DFT results

Calculations on yttrium indium gallium oxide (YInGa₂O₆) (P-3m1) with GW (G0W0 from PBE) yield a calculated band gap of 3.41 eV.
Measurements on AuCu (P4/mmm) find a volume of 14.39 Å³/atom (diffraction). Calculations on L10 AuCu with rev-vdW-DF2 yield a V/N of 14.8 Å³ per atom.
Calculations on SrMnOF4 (Fdd2) with PBE+U yield a V/N of 13.7 Å³ per atom.
In experiments on ZrAg (P4/nmm), the volume is 19.85 Å³/atom (diffraction). With PET-OMat-S (machine-learned potential), we obtain for ZrAg intermetallic (Pm-3m) a V/N of 20.5 Å³ per atom.